At the r²SCAN+D3(BJ) level, 2H-VS₂ shows an atomic volume of 17.5 Å^3/atom.
According to optB88-vdW, ScTiAg₄Al₂ in P4/mmm has an atomic volume of 17.2 Å^3/atom.
According to BEEF-vdW, CdGeP₂ chalcopyrite has an atomic volume of 23.4 Å^3/atom. Experiment gives it a volume of 22.15 Å³/atom (diffraction).
According to rVV10, GaOCl in P2₁/m has an atomic volume of 18.6 Å^3/atom.
According to LAK, ScVB₄ in P6/mmm has an atomic volume of 8.9 Å^3/atom.
At the PET-OMat-S (machine-learned potential) level, Ba4In5GaSi2 in Imm2 shows an atomic volume of 33.1 Å^3/atom.
According to r²SCAN+D3(BJ), RbTaOBr₄ in C2 has an atomic volume of 28.1 Å^3/atom.
At the MS0 level, Ir2PdZn3 in Cmmm shows an atomic volume of 13.3 Å^3/atom.
According to PBEsol, IrPtSn₄ in P4/mmm (biaxial ε∥ = +1.6%, (001) plane) has an atomic volume of 22.1 Å^3/atom.
According to HSE06+D3, ZrS₂ in P6₃mc (+2.4% uniaxial deformation along [0001]) has an atomic volume of 24.0 Å^3/atom.
According to r2SCAN, MgB₂GeN₄ in I-42m (at 4 GPa) has an atomic volume of 8.3 Å^3/atom.
At the LDA level, RbZnP in P4/nmm shows an atomic volume of 22.4 Å^3/atom.
According to rev-vdW-DF2, O in Cmcm has an atomic volume of 11.7 Å^3/atom.
At the r2SCAN level, CaHfO₃ in Cmcm shows an atomic volume of 12.4 Å^3/atom.
At the HISS level, Be₂Ti in P6/mmm shows an atomic volume of 11.2 Å^3/atom.
According to HSE06, Y2C3N6 in C2/m (-3% biaxial strain in the (001) plane) has an atomic volume of 12.1 Å^3/atom.
At the SevenNet-0 (machine-learned potential) level, Fe₂Co₃Ni in P4mm shows an atomic volume of 11.1 Å^3/atom.
At the r2SCAN level, TiRu₂Ni in P4/mmm shows an atomic volume of 13.1 Å^3/atom.
At the MS0 level, TiSnSe2Te2 in C2/m shows an atomic volume of 27.4 Å^3/atom.
According to r²SCAN+D3(BJ)+SOC, CsKAgSb in P2₁/m has an atomic volume of 36.8 Å^3/atom.
At the optPBE-vdW level, KCdSbCl₆ in P312 (biaxial ε∥ = -2%, (0001) plane) shows an atomic volume of 30.5 Å^3/atom.
According to PBEsol, β-TeO₃ (at 4 GPa) has an atomic volume of 11.2 Å^3/atom. Measurements on TeO3 (R-3c) at ambient pressure find a volume of 11.35 Å³/atom (diffraction).
According to r2SCAN, C in Fd-3m (biaxial ε∥ = -2.4%, (110) plane) has an atomic volume of 5.4 Å^3/atom. In experiments on unstrained C (Fd-3m), the volume is 5.67 Å³/atom (303 K, diffraction).
At the GFN1-xTB (tight binding) level, B₆NP₅ in Pmm2 shows an atomic volume of 10.9 Å^3/atom.
At the r2SCAN level, Mg₃HgS₄ in P-43m (-0.75% uniaxial deformation along [001]) shows an atomic volume of 23.4 Å^3/atom.
At the PET-OMAD-S+D3(BJ) (machine-learned potential) level, In5PAs4 in I-4m2 shows an atomic volume of 26.8 Å^3/atom.
At the optB88-vdW level, CsRbLi₂Te₂ in P4mm shows an atomic volume of 33.9 Å^3/atom.
According to OFR2, Hf4Pd in I4/mmm has an atomic volume of 20.1 Å^3/atom.
According to PBEsol, Co₂Al₂Si in P-3m1 (-2% uniaxial deformation along [0001]) has an atomic volume of 12.5 Å^3/atom.
According to optB88-vdW, GeSiC in Imm2 (-1.5% uniaxial deformation along [100]) has an atomic volume of 14.5 Å^3/atom.
At the r²SCAN+D3(BJ) level, MgLaAg₂Cu₂ in P-3m1 shows an atomic volume of 19.3 Å^3/atom.
According to SevenNet-0 (machine-learned potential), Sc3Ru2Ir in P4/mmm has an atomic volume of 16.7 Å^3/atom.